Crystal, Space group, System, experiment, Theory, Volume per atom [Å^3/atom]
Cd5SSe2Te2, R3m, -4.5% biaxial strain in the (0001) plane, -, GGA-PBE, 29.8
Ge₅Si₂Sn, P3m1, ordered P3m1 structure with 20% unlike-atom pairs, -, GFN1-xTB (tight binding), 24.5
tantalum pentoxide, C2/m, C2/m before relaxation, Ta2O5 (Pmmm): volume = 12.73 Å³/atom (diffraction), MACE-MPA-0+D3(BJ) (machine-learned potential), 13.6
GaIn₃Sb₄, P4̄3m, -, -, GGA-PBEsol, 33.1
Se₄Ti₅, I4/m, +0.75% (001) biaxial strain, -, PET-MAD-S 1.6 (machine-learned potential), 18.4
Ga3AlO6, R3, +1% biaxial strain in the (0001) plane, -, PET-OMat-S (machine-learned potential), 9.9
Hf₂O₆Zr, I4/mmm, at p = 4 GPa, -, GGA-PBEsol, 10.5
HfCoSi2, Pmmm, -, -, r²SCAN, 13.7